Compound	Space group	Case	Theory	Remark	Result	experiment
Cr3Re4	I4/mmm	-	r2SCAN meta-GGA	-	mean atomic volume 13.3 Å³ per atom	-
AsSe2	C2	-	r2SCAN+D3(BJ)	-	effective mass of electrons 1.29 m0	-
WRu2Co	R-3m	-	PET-OMat-S (machine-learned potential)	-	bulk modulus 241 GPa	-
MgGeO3	P21/m	+3% uniaxial strain along [010]	MACE-MPA-0+D3(BJ) (machine-learned potential)	-	mean atomic volume 12.5 Å³ per atom	unstrained MgGeO3 (C2/c): volume = 10.88 Å³/atom (293 K, diffraction)
BaGa2Se2Te2	Cccm	-	PET-OMAD-S (machine-learned potential)	-	arithmetic mean of the Voigt and Reuss shear moduli 14.90 GPa; Hill Young's modulus EH 37.34 GPa; Poisson's ratio from the Hill-averaged bulk and shear moduli 0.254; polycrystalline longitudinal elastic wave velocity vl 2.945 km/s; transverse elastic wave velocity in the polycrystal 1.692 km/s; Debye characteristic temperature from elastic data 177.2 K	-
MnGeSb2O8	Cmmm	-	r2SCAN meta-GGA	not the ground state	ρ 6.237 g/cc; avg. NN distance rNN 1.951 Å; length of lattice vector a 6.404 Å; cell parameter along the b axis 6.655 Å; unit-cell parameter c 6.236 Å; average distance from the Ge site to its 6 nearest neighbors 1.916 Å	-
Ca2ZnS3	P-3m1	-	r2SCAN meta-GGA	-	mean atomic volume 20.7 Å³ per atom	-
Ag2CdSnSTe3	P1	-	evGW0@r2SCAN	-	theoretical Eg 0.65 eV	-
LaAuGa6	P4/mmm	(001) in-plane biaxial strain of +3%, no out-of-plane cell relaxation	r2SCAN meta-GGA	-	density of states within about 0.2 eV of the Fermi energy 0.271 states/eV per atom; average in-plane stress (tensile positive) 4.692 GPa	-
LiYbCd	P-6m2	ε_[11-20] = -3%, uniaxial	SevenNet-l3i5 (machine-learned potential)	-	mean atomic volume 25.7 Å³ per atom	-
ordered Hf0.5Ti0.5NH	P4mm	-	DFT-LDA	-	formation energy from the elements -1.04 eV atom⁻¹	-
Ca4ZnS5	R-3m	-	HSE06 hybrid DFT	-	theoretical direct gap Eg,dir 3.866 eV	-
C4H10Se	P1	(010) in-plane biaxial strain of +1.5%, no out-of-plane cell relaxation	DD-r2SCANH	-	theoretical Eg 6.70 eV	-
Cr7Sn	Pm-3	-	MACE-MPA-0 (machine-learned potential)	-	formation energy from the elements 0.27 eV atom⁻¹	-
ZrAlNi6	P4/mmm	-	AM05	doubtful: it includes the strain energy of another functional's geometry	formation energy from the elements -0.45 eV atom⁻¹	-
BaLiSeF	P4/nmm	-	GGA-PBEsol	-	static dielectric constant κ 11.1	-